Computed values

tetragonal BeCN2(110) surface (#122), 10.9 Å thick
functional: HSEsol
E_vac − E_VBM: 7.4 eV

cubic cerium disulfide (CeS2) (#225)
functional: SevenNet-0 (machine-learned potential)
cell volume per atom: 24 Å³ per atom
experiment: CeS2 (Pnma): volume 22.42 Å³/atom (diffraction)

orthorhombic Ga3AgAu4Sr2 (#21), Sn dopant on a Ga site (Sn(Ga)) (4-fold site), substituted fraction x = 1/9
functional: PET-OMat-S (machine-learned potential)
energy of substitution: -0.2 eV

monoclinic MoW3S7Se (#6), Br dopant on a S site (Br(S)) (site 6 of 7), substituted fraction x = 1/28
functional: r2SCAN+rVV10
unit-cell edge length a: 5.520 Å
b-axis lattice constant: 3.188 Å
c: 12.58 Å
⟨d⟩ from the doped site to its 3 NNs: 2.620 Å
lattice volume change on a per-atom basis: 0.063 %

Co2Cu5 (C2/m), (100) surface, 8.2 Å film
functional: DFT-PBEsol
magnetic moment per atom: 0.5 Bohr magnetons per atom

orthorhombic AlVF5(001) surface (#71), 7.6 Å thick
functional: DFT-r2SCAN
largest atomic spin magnetic moment: 2.356 μB

YPd2Sn (Fm-3m)
functional: DFT-PBEsol
N(E) within ~0.2 eV of EF: 0.508 states/eV per atom
average vF: 5.070 10⁵ m/s

monoclinic CuY2Mg2 (#15), neutral Y monovacancy (V(Y)), 30 atoms per supercell, pure elements as reference
functional: DFT-r2SCAN
ΔEf: 1.9 eV